Computed values

r²SCAN gives Si5O(AsO4)6 [R-3] a calculated lowest direct bandgap of 4.55 eV. the study of doping limits (r2SCAN+rVV10, against HSE06's band edges) predicts that orthorhombic In4GaAs5 [Imm2, no. 44] has a Fermi-level limit for hole doping, measured upward from the top of the valence band of -0.63 eV and an n-type doping limit below the conduction band minimum of -0.99 eV. r2SCAN+rVV10 predicts that orthorhombic LiRh4In5 [Cmmm, no. 65] has a G-modulus of 57 GPa and a Young's modulus E of 151 GPa. HSE06+D3 gives orthorhombic KAs [Cmcm, no. 63] a cell volume per atom of 28 Å3/atom. In the lab, KAs (P212121) shows a volume of 34.11 Å³/atom (diffraction). r²SCAN gives rhombohedral CsLa2Te2F3 [R-3m, no. 166] an E_f of -3.0 eV atom⁻¹. r²SCAN gives rhombohedral CaMgHf2O6 [R-3, no. 148] a total magnetic moment per atom of 0.0 Bohr magnetons per atom. r²SCAN predicts that monoclinic Tl2GeO3(11-1) [C2/c, no. 15] has a surface energy σ of 0.2 J m-2. r2SCAN+rVV10 gives CsTi18B18O6N6 [P-62m] a Wulff-averaged surface energy of 0.98 J m-2, a percentage of total facet area from the dominant form in the equilibrium morphology of 75 %, a flatness of the crystal's equilibrium form of 5.95, an equilibrium crystal shape (ECS) elongation of 1, a particle sphericity from the Wulff construction of 0.57 and a formation energy of a 5 nm nanoparticle of -1.612 eV atom⁻¹. r2SCAN+rVV10, against HSE06's band edges predicts that interstitial hydrogen (H_i) in cubic SnTe (stannous telluride) [P2_13, no. 198] has a donor ionization energy ΔE_D from the conduction band edge of 0.53 eV, an E_A − E_V of 0.70 eV, an energy separation between the deepest defect level and the nearest band edge of 0.53 eV and a formation energy of H_i⁺ at the VBM of 0.87 eV. HSE06 gives monoclinic GaAlO3 [C2/m, no. 12] a calculated bandgap energy of 5.1 eV. Measurements on GaAlO3 (alloy, R-3c) find a band gap of 6.45 eV (film, XPS energy-loss onset). r²SCAN gives La3Bi5Sc7IrO24 [P1] a bulk modulus of 155 GPa. r²SCAN predicts that tetragonal La11Cr4ThN20 [P422, no. 89] has a theoretical density of 7.08 g/cc, a decomposition energy (negative if stable) of 15 meV/atom, a cohesive energy of 5.82 eV atom⁻¹ and a DOS at E_F of 0.19 per eV per atom. r2SCANh predicts that monoclinic PbCu16Cd8Si7Te8S24 [Cm, no. 8] has a cell volume per atom of 21 Å3/atom. r²SCAN predicts that tetragonal HfTi2Hg4 [I4mm, no. 107] has a bulk modulus of 103 GPa. r2SCAN+rVV10 predicts that tetragonal Rb2Nb25Sb6Te4I2 [P-4m2, no. 115] has a total magnetic moment per atom of 0.0 Bohr magnetons per atom. r²SCAN gives orthorhombic Ba3PO2N2H [Pnma, no. 62] a cell volume per atom of 17 Å3/atom. r2SCAN+rVV10 predicts that monoclinic Ga7As3O18 [P2_1/c, no. 14] has a cell volume per atom of 10 Å3/atom. r²SCAN predicts that orthorhombic Sc2ZrMoN4 [Pmmn, no. 59] has an E_f of -1.8 eV atom⁻¹. r²SCAN gives the (130) surface plane of orthorhombic CaSc2O4 (calcium scandium oxide) [Cmcm, no. 63] (remark: on (130), C next to Sc, H to O) a r2SCAN energy of CH4 fragments coadsorbed on neighboring sites of 0.80 eV. r²SCAN gives rhombohedral Ca6C32F7 [R3, no. 146] a G-modulus of 66 GPa and a Young's modulus E of 163 GPa. r²SCAN predicts that dolomite-type MgSn(BO3)2(10-14) has a valence band maximum below the vacuum level of 7.1 eV. r2SCAN+U gives triclinic Ag8Mn7HfF48 [P-1, no. 2] a theoretical density of 4.67 g/cc and a decomposition energy (negative if stable) of 15 meV/atom. HSE06 predicts that trigonal Cd4Ta2O9 [P-3c1, no. 165] has a calculated lowest direct bandgap of 3.53 eV and a calculated band gap with SOC of 3.51 eV. r²SCAN gives orthorhombic Nb3Co2Au3 [Pmma, no. 51] an E_f of 0.0 eV atom⁻¹. r²SCAN predicts that monoclinic Sc2TiO5 [P2_1/c, no. 14] has an E_f of -3.7 eV atom⁻¹. HSE06 predicts that wurtzite-stannite Cu2MnGeSe4 has a largest local moment of 4.41 μB and a J_s of 0.00 T. r²SCAN gives tetragonal TaMo7Ge4Si12 [P4/mmm, no. 123] a bulk modulus of 204 GPa. PBE0 predicts that monoclinic Lu3Bi2O5Cl5 [P2_1/m, no. 11] has a calculated lowest direct bandgap of 5.43 eV and a theoretical density of 6.58 g/cc. r²SCAN gives the (01-11) surface plane of trigonal Ta2B (ditantalum boride) [P-3m1, no. 164] a work function Φ of 5.0 eV. r²SCAN gives NaHf2Ta4Bi2 [Amm2] a cell volume per atom of 22 Å3/atom. r2SCAN+rVV10 gives trigonal NbRuW17S35 [P3m1, no. 156] (remark: the magnetic order is undecided) a total magnetic moment per atom of 0.0 Bohr magnetons per atom. HSE06 predicts that monoclinic ZrGe7O16 [P2, no. 3] has a cell volume per atom of 17 Å3/atom.